First-principles data

Formula	Method	Isotropic shear modulus [GPa]	Isotropic Young's modulus [GPa]	Isotropic Poisson's ratio	Elastic constant C11 [GPa]	Elastic constant C12 [GPa]	Elastic constant C13 [GPa]	measured
cubic perovskite NiKF3	r2SCANh	47.9	122	0.276	175	49.3	49.3	shear modulus = 45.6 GPa (VRH average of elastic constants of Rousseau et al.), Poisson's ratio = 0.273 (cubic perovskite, 298 K, Hill average of measured single-crystal elastic constants, ultrasonic pulse)